First-principles data

Formula & Space group & Case & Theory & Remark & Result & lab value \\
\hline
tetragonal AgMo & P4/mmm, No. 123 & - & AM05 & - & DOS within ~0.2 eV of E$_{F}$ 0.680 states/eV per atom; average electron speed at the Fermi level 5.939 10⁵ m/s & - \\
MnMoS3 & P21/m & - & DFT (PBEsol) & not the ground state & ⟨d⟩ from the Mn site to its 6 NNs 2.305 Å & - \\
ZrSnS4 & - & sheet, +2.4% uniaxial strain in its plane, at right angles to a shortest lattice vector & HSE06@PBE & - & E$_{vac}$ − E$_{CBM}$ 6.1 eV & - \\
orthorhombic B$_{8}$CaMg & Pmn2$_{1}$, No. 31 & - & DFT (PBE) & - & longest center-to-vertex distance in the B coordination polyhedron 1.874 Å & - \\
AgCuNiSn & Pmm2 & - & DFT (PBE) & - & a-axis length 4.470 Å; length of lattice vector b 5.465 Å; c-axis length 5.113 Å; mass density 9.275 g/cm^3; avg. NN distance r$_{NN}$ 2.686 Å; shortest center-to-vertex distance in the Cu coordination polyhedron 2.705 Å & - \\
Hf2Ti3C5 & R-3m & - & DFT (PBE) & - & DOS within ~0.2 eV of E$_{F}$ 0.156 states/eV per atom & - \\
orthorhombic GaN$_{2}$Sc & Imma, No. 74 & - & DFT (PBEsol) & - & mean atomic volume 10 Å^3/atom & - \\
tetragonal AuNi$_{2}$ & I4/mmm, No. 139 & - & EAM (force field) & - & shear modulus (VRH average) 30.69 GPa; E$_{Hill}$ 85.84 GPa; second-order elastic constant C$_{11}$ 144.3 GPa; second-order elastic constant C$_{12}$ 139.3 GPa; second-order elastic constant C$_{13}$ 137.8 GPa; second-order elastic constant C$_{33}$ 155.1 GPa & - \\
TlRbNiF4 & I4mm & - & PET-OMat-S (machine-learned potential) & - & lowest Γ-point phonon frequency excluding acoustic modes (imaginary reported as negative) 43.45 cm-1 & - \\
Y2Pt2AsSb & R3m & - & DFT (PBE) & - & compression modulus 100 GPa & - \\
HfZrSe4 & I-4m2 & -3% uniaxial strain along [001] & DFT (PBE) & - & E$_{strained}$ − E$_{unstrained}$ 2.529 meV atom⁻¹; stress along the uniaxial loading direction (positive for tension) -1.022 GPa & - \\
Sc3InN4 & R-3m & - & DFT (PBEsol) & - & static dielectric constant ε$_{0}$ 47 & - \\
monoclinic Pd$_{2}$Se$_{3}$Te & P2$_{1}$, No. 4 & -2.25% biaxial strain in the (010) plane, other dimensions held & DFT (PBEsol) & - & avg. NN distance r$_{NN}$ 2.528 Å; shortest center-to-vertex distance in the Pd coordination polyhedron 2.483 Å; longest center-to-vertex distance in the Pd coordination polyhedron 2.646 Å & - \\
hexagonal GaP & P6$_{3}$/mmc, No. 194 & - & GFN1-xTB (tight binding) & doubtful: it relaxed to a cell whose proportions differ from the given one's by over 8% & mean atomic volume 31 Å^3/atom & GaP (F-43m): volume = 20.24 Å³/atom (diffraction) \\
tetragonal BaO$_{3}$Ti & P4mm, No. 99 & -2.4% biaxial strain in the (110) plane & PET-OMAD-S (machine-learned potential) & - & mean atomic volume 12 Å^3/atom & unstrained BaO3Ti (P4mm): volume = 12.86 Å³/atom (diffraction) \\
monoclinic Co$_{2}$Mn$_{3}$Ni$_{7}$ & P2/m, No. 10 & -1.6% biaxial strain in the (001) plane & DFT (PBEsol) & - & net magnetization 1.1 Bohr magnetons per atom & - \\